With HSE06 hybrid DFT, we obtain for Ga5NPAs3 (space group P1, #1) (ordered, space group P1, 40% unlike pairs) a volumetric mass density of 5.241 g cm⁻³, a ⟨d_NN⟩ of 2.240 angstrom, a unit-cell edge length a of 6.602 angstrom, a cell parameter along the b axis of 7.659 angstrom and a c-axis length of 8.480 angstrom.
With r2SCAN meta-GGA, we obtain for HfZr4C4O (space group I4/mmm, #139) a volumetric mass density of 7.882 g cm⁻³, a ⟨d_NN⟩ of 2.270 angstrom, a unit-cell edge length a of 3.307 angstrom, a c-axis length of 23.41 angstrom and an average distance from the O site to its 6 nearest neighbors of 2.362 angstrom.
Calculations on Y2HfScZn12 (space group P-6m2, #187) with r2SCAN meta-GGA yield a volumetric mass density of 7.230 g cm⁻³, a ⟨d_NN⟩ of 2.732 angstrom, a unit-cell edge length a of 6.023 angstrom, a c-axis length of 8.668 angstrom and an average distance from the Sc site to its 12 nearest neighbors of 2.935 angstrom.
Calculations on ZnSn3O4 (space group P4mm) with r²SCAN+rVV10 yield a volumetric mass density of 5.937 g cm⁻³, a ⟨d_NN⟩ of 2.132 angstrom, a unit-cell edge length a of 3.822 angstrom, a c-axis length of 18.59 angstrom and an average distance from the Zn site to its 4 nearest neighbors of 1.988 angstrom.
Calculations on ReMoO6 (space group P4/mmm) with r2SCAN meta-GGA yield a volumetric mass density of 5.820 g cm⁻³, a ⟨d_NN⟩ of 1.878 angstrom, a unit-cell edge length a of 3.777 angstrom, a c-axis length of 7.564 angstrom and an average distance from the Re site to its 6 nearest neighbors of 1.879 angstrom.
Calculations on TaCu6Al5 (space group Cmmm) with r2SCAN meta-GGA yield a volumetric mass density of 7.214 g cm⁻³ and a ⟨d_NN⟩ of 2.522 angstrom.
Calculations on scheelite-type SrMoO4 with r²SCAN+rVV10 yield a volumetric mass density of 4.768 g cm⁻³, a ⟨d_NN⟩ of 1.905 angstrom, a unit-cell edge length a of 5.385 angstrom, a c-axis length of 11.89 angstrom and an average distance from the Sr site to its 4 nearest neighbors of 2.563 angstrom. In the lab, it shows a density of 4.662 g/cm³ (298 K) and a = 5.403, c = 12.041 Å (298 K, diffraction).
With r2SCAN meta-GGA, we obtain for Ti8Ir3Ag (space group P4/mmm) a volumetric mass density of 9.368 g cm⁻³, a ⟨d_NN⟩ of 2.715 angstrom, a unit-cell edge length a of 3.043 angstrom, a c-axis length of 20.44 angstrom and an average distance from the Ir site to its 8 nearest neighbors of 2.679 angstrom.
Calculations on Ti3V2C3N2 (space group I4/mmm) with r2SCAN meta-GGA yield a volumetric mass density of 5.471 g cm⁻³, a ⟨d_NN⟩ of 2.070 angstrom, a unit-cell edge length a of 2.978 angstrom, a c-axis length of 21.19 angstrom and an average distance from the Ti site to its 6 nearest neighbors of 2.118 angstrom.
With r2SCAN meta-GGA, we obtain for TiPd (space group P4/nmm, #129) a volumetric mass density of 8.130 g cm⁻³, a ⟨d_NN⟩ of 2.614 angstrom, a unit-cell edge length a of 3.230 angstrom, a c-axis length of 6.040 angstrom and an average distance from the Pd site to its 14 nearest neighbors of 2.919 angstrom.
Calculations on Ru2NiSi2 (space group P3m1) with GGA-PBEsol yield a volumetric mass density of 7.425 g cm⁻³, a ⟨d_NN⟩ of 2.395 angstrom, a unit-cell edge length a of 3.577 angstrom, a c-axis length of 12.80 angstrom and an average distance from the Ru site to its 8 nearest neighbors of 2.472 angstrom.
Calculations on Au3NbS3Se (space group R3m, #160) with GGA-PBEsol yield a volumetric mass density of 7.040 g cm⁻³, a ⟨d_NN⟩ of 2.412 angstrom and an average distance from the Au site to its 4 nearest neighbors of 2.499 angstrom.
Calculations on Pb4GeTe5 (space group R-3m, #166) with r2SCAN meta-GGA yield a volumetric mass density of 7.708 g cm⁻³, a ⟨d_NN⟩ of 3.194 angstrom, a unit-cell edge length a of 4.531 angstrom, a c-axis length of 55.95 angstrom and an average distance from the Pb site to its 6 nearest neighbors of 3.252 angstrom.
With GGA-PBEsol, we obtain for Cu2CdSnTe4 (space group Pmm2, #25) a volumetric mass density of 6.128 g cm⁻³, a ⟨d_NN⟩ of 2.604 angstrom, a unit-cell edge length a of 4.392 angstrom, a cell parameter along the b axis of 8.743 angstrom, a c-axis length of 6.129 angstrom and an average distance from the Te site to its 4 nearest neighbors of 2.681 angstrom. As measured, Cu2CdSnTe4 (stannite, I-42m) has a density of 6.127 g/cm³ (300 K, X-ray).
Calculations on Tm2PdPtAs2 (space group P-4m2, #115) with GGA-PBEsol yield a volumetric mass density of 10.49 g cm⁻³, a ⟨d_NN⟩ of 2.718 angstrom, a unit-cell edge length a of 4.455 angstrom, a c-axis length of 6.298 angstrom and an average distance from the As site to its 4 nearest neighbors of 2.728 angstrom.
With r2SCAN meta-GGA, we obtain for Sn7Ge4C (space group P3m1, #156) a volumetric mass density of 5.564 g cm⁻³, a ⟨d_NN⟩ of 2.575 angstrom, a unit-cell edge length a of 4.293 angstrom, a c-axis length of 21.19 angstrom and an average distance from the C site to its 4 nearest neighbors of 2.438 angstrom.
Calculations on V6Cr5Zn (space group Immm, #71) with r2SCAN meta-GGA yield a volumetric mass density of 7.065 g cm⁻³, a ⟨d_NN⟩ of 2.497 angstrom, a unit-cell edge length a of 4.085 angstrom, a cell parameter along the b axis of 5.845 angstrom, a c-axis length of 12.42 angstrom and an average distance from the Zn site to its 14 nearest neighbors of 2.708 angstrom.
Calculations on InBi (space group Fm-3m, #225) with r2SCAN meta-GGA yield a volumetric mass density of 8.762 g cm⁻³, a ⟨d_NN⟩ of 3.131 angstrom, a unit-cell edge length a of 6.261 angstrom and an average distance from the Bi site to its 6 nearest neighbors of 3.131 angstrom.
With HSE06 hybrid DFT, we obtain for ordered Mg0.5Zn0.5Se (space group Pmn2_1, #31) a volumetric mass density of 4.168 g cm⁻³ and a ⟨d_NN⟩ of 2.492 angstrom.
With r²SCAN+rVV10, we obtain for In2BN2Sb (space group P3m1, #156) a volumetric mass density of 6.302 g cm⁻³, a ⟨d_NN⟩ of 2.032 angstrom, a unit-cell edge length a of 3.414 angstrom, a c-axis length of 20.38 angstrom and an avg. 1NN shell distance (In site) of 2.133 angstrom.
Calculations on Ba2Ag4In3Ga (space group P-4m2, #115) with GGA-PBEsol yield a volumetric mass density of 7.375 g cm⁻³, a ⟨d_NN⟩ of 2.932 angstrom, a unit-cell edge length a of 4.735 angstrom, a c-axis length of 11.25 angstrom and an avg. 1NN shell distance (Ag site) of 2.764 angstrom.
With r2SCAN meta-GGA, we obtain for HgMg7S6Se2 (space group P3m1, #156) a volumetric mass density of 3.133 g cm⁻³, a ⟨d_NN⟩ of 2.468 angstrom, a unit-cell edge length a of 4.073 angstrom, a c-axis length of 26.60 angstrom and an average distance from the Mg site to its 4 nearest neighbors of 2.487 angstrom.
Calculations on Fe2ZnSi (space group P4/mmm) with GGA-PBEsol yield a volumetric mass density of 7.765 g cm⁻³, a ⟨d_NN⟩ of 2.386 angstrom, a unit-cell edge length a of 2.764 angstrom, a c-axis length of 5.741 angstrom and an average distance from the Zn site to its 14 nearest neighbors of 2.635 angstrom.
Calculations on HfMn2Ag3 (space group P4/mmm) with GGA-PBEsol yield a volumetric mass density of 10.34 g cm⁻³, a ⟨d_NN⟩ of 2.794 angstrom, a unit-cell edge length a of 2.849 angstrom, a c-axis length of 12.11 angstrom and an avg. 1NN shell distance (Ag site) of 2.951 angstrom.